Calculated properties

- ZrTaSn [P4/nmm]: HISS calculated energy band gap 0.0 eV
- Pb4CdS5 [#166]: PBEsol calculated energy band gap 0.4 eV
- LaAl2Si2 [#164]: r²SCAN calculated energy band gap 0.0 eV
- InSiTe3 [#162], +1.6% (0001) biaxial strain: HSE03 calculated energy band gap 0.9 eV
- LiNb3O8 [#8], 4 GPa: DD-RSH-CAM calculated energy band gap 5.1 eV; vs measured: LiNb3O8 (P21/c) at ambient pressure: band gap 3.76 eV (powder, diffuse reflectance)
- K5AgO2Te [#123]: DD-r²SCANH calculated energy band gap 3.8 eV
- Ag2NiAl3 [P4/mmm]: r²SCAN calculated energy band gap 0.0 eV
- ZnTiN2 [#122], +4.5% (001) biaxial strain: HSE06 calculated energy band gap 2.9 eV
- Mo2S2SeTe [#8], +2% biaxial strain parallel to (100), zero out-of-plane strain: HSE06+D3(BJ) calculated energy band gap 0.9 eV
- BiSbO4 [#1]: DD-r²SCANH calculated energy band gap 2.9 eV
- GaAlPBi [#115], same cell size and shape as GaAlPSb: HSE06 calculated energy band gap 0.5 eV
- Hg4SSeTe2 [#111], same cell size and shape as Cd4SSeTe2: SCAN0 (remark: doubtful: the run may have ended in a false, metastable or unconverged electronic or spin state) calculated energy band gap 0.5 eV
- Pd3TeSe5 [#156]: r²SCAN calculated energy band gap 0.0 eV
- BaPdZn2 [#160]: HSE06 calculated energy band gap 0.0 eV
- Rb2CaClI3 [#71]: AM05 calculated energy band gap 3.9 eV
- Y4HfRu [#123], same cell size and shape as Sc4HfRu: LDA calculated energy band gap 0.0 eV
- NaSbO2 [C2/c]: PBEsol+D3(BJ) calculated energy band gap 1.4 eV
- Li3PTeSe3 [#8]: HSE06 calculated energy band gap 2.5 eV
- YIr [P63/mmc]: HSE03 (remark: doubtful: it relaxed to a cell whose proportions differ from the given one's by over 8%) calculated energy band gap 0.0 eV
- Ba2Zn4Bi3P [C222]: HSEsol calculated energy band gap 0.0 eV
- Rh2In3 [#164]: r²SCAN+rVV10 calculated energy band gap 0.0 eV
- KAg3SnSe4 [#215]: DD-r²SCANH calculated energy band gap 2.5 eV
- La2PdCuGe2 [#187], 6 GPa: optPBE-vdW calculated energy band gap 0.0 eV
- IrCu3 [Pmmm]: PBEsol calculated energy band gap 0.0 eV
- Rb2CaCl2I2 [#139], 1.5 GPa: LDA calculated energy band gap 3.9 eV
- Sn2Ge2SSe3 [R3m]: AM05 calculated energy band gap 0.3 eV
- YAl3N4 [#121]: EV93 calculated energy band gap 2.9 eV
- WAl [#123], same cell size and shape as TiAl: SCAN calculated energy band gap 0.0 eV
- In3Bi2 [#164]: HSE06 calculated energy band gap 0.0 eV
- La2Pt4ZnAg3 [#21], +1% (100) biaxial strain: rev-vdW-DF2 calculated energy band gap 0.0 eV
- Sr2GeSiN4 [I-4]: HSE06 calculated energy band gap 4.8 eV
- WO2 [#160]: rMGGAC calculated energy band gap 1.2 eV